Task: estimate the r²SCAN result for double perovskite Ba₂CoWO₆.
Answer: average volume per atom 13.3 A^3/atom
In experiments on Ba2CoWO6 (Fm-3m), the volume is 13.30 Å³/atom (diffraction).

Task: estimate the PBE result for CrVBO₇ (P2₁).
Answer: average volume per atom 16.0 A^3/atom

Task: estimate the harmonic phonons (r2SCAN+U, with PBEsol+U's Born charges) result for CoPa₂O₆ (C2/m).
Answer: lowest ω_opt(Γ) (r2SCAN+U, < 0 if imaginary) -42 cm-1, max. phonon frequency at q = 0 (r2SCAN+U, without NAC) 653 cm-1, lowest phonon frequency at cell-doubling wave vectors (r2SCAN+U, negative if imaginary) -100 cm-1, imaginary soft-mode frequency from r2SCAN with a Hubbard U correction (most negative value, 0 if none) -100 cm-1 and highest r2SCAN+U phonon frequency 683 cm-1

Task: estimate the r²SCAN result for Pd₂CdIn (Fm3̄m).
Answer: total magnetic moment per atom 0.00 μ_B/atom